defect chalcopyrite zinc indium telluride, geometry optimized at the r²SCAN+rVV10 level | G0W0@HSE06 | calculated least direct gap: 2.06 eV; vs experiment: smallest direct gap = 1.87 eV (reflectivity)
kyawthuite (BiSbO4) (space group C2/c) | r²SCAN+rVV10, corrected for spin-orbit coupling | calculated least direct gap: 3.34 eV
Fe2Mo3O8 (space group P63mc), on the r2SCAN+U structure | CAM-B3LYP | calculated least direct gap: 5.35 eV; vs experiment: band gap = 1.08 eV (300 K, ellipsometry)
monoclinic lithium azide (space group C2/m) | B3LYP | calculated least direct gap: 5.91 eV